Simulation summary

compound & symmetry & case & method & remark & result & experimental value \\
\hline
perovskite SmCrO$_{3}$ & - & - & r²SCAN+U & - & E$_{f}$ -3.20 eV/atom & - \\
Nb$_{2}$CAs MAX phase & - & - & LDA & - & cell parameter a 3.282 angstrom; c-axis length 11.828 angstrom & a = 3.324 Å (powder, X-ray diffraction) \\
LaNiC2 & Amm2 & - & vdW-DF3-opt2 & - & mean atomic volume 13.7 Å3/atom & - \\
monoclinic Rb$_{2}$Zn$_{3}$(SeO$_{3}$)$_{4}$ & P2$_{1}$/c, No. 14 & - & PBE & - & E$_{f}$ -1.22 eV/atom & - \\
modified-fluorite RuO$_{2}$ & - & - & rev-vdW-DF2 & - & E$_{f}$ -1.14 eV/atom & RuO2 (P42/mnm): formation enthalpy = -72.8 kcal/mol (298 K) \\
Cs2CO3 & P21/c & - & MACE-MPA-0 (a learned potential that was trained on PBE), at its own relaxed structure and not DFT's & - & E$_{f}$ -1.68 eV/atom & formation enthalpy = -1139.7 kJ/mol (298 K) \\
monoclinic BaGa$_{4}$Se$_{7}$ & Pc, No. 7 & cell and ions relaxed in r2SCAN+rVV10 & G0W0@PBE & - & computed band gap 2.80 eV & band gap = 2.73 eV \\
spinel CuRh$_{2}$S$_{4}$ & Fd-3m, No. 227 & - & rVV10 & - & total magnetic moment per atom 0.00 μB per atom & - \\
rock-salt EuSe & Fm-3m & - & BLYP & - & cell parameter a 6.256 angstrom & a = 6.2 Å \\
triclinic Tl$_{4}$Nb$_{2}$S$_{11}$ & P-1, No. 2 & - & SCAN & - & cell parameter a 7.908 angstrom; length of lattice vector b 8.962 angstrom; c-axis length 13.324 angstrom; interaxial angle alpha 72.21 °; angle β between lattice vectors a and c 88.81 °; γ 85.49 ° & - \\
hexagonal FeGe & P6/mmm & - & BLYP & - & cell parameter a 5.045 angstrom; c-axis length 4.145 angstrom & a = 4.993, c = 4.053 Å (B35 (CoSn-type) kagome, single crystal, 270 K, synchrotron single-crystal XRD) \\
rock salt AgCl & Fm-3m, No. 225 & - & PBE & - & bulk modulus B 42 GPa & bulk modulus = 44 GPa \\
kalininite (ZnCr$_{2}$S$_{4}$) & - & - & r²SCAN, with HSE06's ε∞ & the highest polar mode's & ν$_{TO}$(Γ) 371 1/cm & - \\
CsCl-type TlI & Pm-3m & - & B3LYP & - & mean atomic volume 42.6 Å3/atom & volume = 36.99 Å³/atom (diffraction) \\
tetragonal LuNi$_{2}$B$_{2}$C & I4/mmm, No. 139 & - & r²SCAN+D3 & - & longitudinal elastic wave velocity 6.07 km s⁻¹; S-wave velocity V$_{S}$ 3.12 km s⁻¹; characteristic Debye temperature Θ 472 K & Debye temperature = 360 K (calorimetric, specific heat) \\
FeB-type LaSi & - & - & LAK & in its own antiferromagnetic order & total magnetic moment per atom 0.00 μB per atom & - \\